Calculated properties

Ta<sub>4</sub>Si<sub>2</sub>CN (No. 164) | DFT (PBEsol) | electrical resistivity at 300 K 29 μΩ cm
Fe<sub>3</sub>Zr<sub>8</sub>Ge (No. 89) | DFT (PBEsol) | density of states N(E) averaged over approximately E<sub>F</sub> ± 0.4 eV 1.317 states/eV per atom | degree of spin polarisation around E<sub>F</sub> -3.14 % | Voigt–Reuss–Hill shear modulus 25.59 GPa | Young's modulus E in the Hill approximation 71.38 GPa | stiffness matrix element C11 163.8 GPa | stiffness matrix element C12 104.3 GPa
Co<sub>4</sub>W<sub>2</sub>NbZrTa<sub>4</sub> (No. 38), +1.5% (001) biaxial strain | DFT (r2SCAN) | density of states N(E) averaged over approximately E<sub>F</sub> ± 0.4 eV 0.872 states/eV per atom | strain-induced change in total energy 6.062 meV atom⁻¹ | average in-plane normal stress (+ tensile, − compressive) 4.002 GPa
ordered MgSe<sub>0.8</sub>Te<sub>0.2</sub> (No. 160) | hybrid DFT (HSE06) | theoretical energy band gap 2.4 eV
ordered CuGa<sub>0.5</sub>Al<sub>0.5</sub>SeS (No. 1) | hybrid DFT (HSE06) | theoretical energy band gap 2.2 eV
Tl<sub>2</sub>Se<sub>5</sub> (No. 87) | DFT (r2SCAN) | volume 29 Å^3/atom
GaTi<sub>2</sub> (No. 189) | hybrid DFT (HSE06) | E<sub>form</sub> -0.3 eV per atom [experiment: GaTi2 (P63/mmc): formation enthalpy -117 kJ/mol (powder, 298 K, direct synthesis calorimetry)]
InZr<sub>2</sub> (No. 194) | vdW-DF-C09 (remark: without LO-TO splitting) | highest Γ-point phonon frequency 207 1/cm